Computed values

At the DSH level, Na₂SrPbCl₆ (sodium strontium lead chloride) in R3 shows a calculated smallest direct gap of 6.954 eV. At the r²SCAN level, HfZrPtSe₆ (hafnium zirconium platinum selenide) in P3m1 shows a calculated smallest direct gap of 1.071 eV. At the HSE06@PBE level, B₂NP in P4̄m2 (+0.8% biaxial strain in the (001) plane) shows a calculated smallest direct gap of 1.292 eV. According to DD-RSH-CAM, foordite SnNb₂O₆ (-2.4% uniaxial strain along [100]) has a calculated smallest direct gap of 2.935 eV. At the HISS level, CaAl2S4 in I422 shows a calculated smallest direct gap of 5.325 eV, a hole mass (harmonic mean over directions) of 1.042 m_e, a shear modulus (Hill average) of 24.91 GPa, a Young's modulus (Hill average) of 62.77 GPa, an elastic constant C11 of 56.48 GPa and an elastic constant C12 of 34.21 GPa. As measured, CaAl2S4 (Fddd) has a band gap of 4.83 eV (single crystal, 13 K, optical absorption). According to DD-RSH-CAM, Li₂CdI₄ (lithium cadmium iodide) in P4̄2m has a calculated smallest direct gap of 4.932 eV. According to mBJ, TiSn₃S₅Se₃ in R3m has a calculated smallest direct gap of 0.904 eV. At the HSE level, RbNaBr₂ (rubidium sodium bromide) in R3̄m shows a calculated smallest direct gap of 5.222 eV, a hole mass (harmonic mean over directions) of 1.355 m_e, a shear modulus (Hill average) of 8.00 GPa, a Young's modulus (Hill average) of 20.52 GPa, an elastic constant C11 of 23.51 GPa and an elastic constant C12 of 10.47 GPa.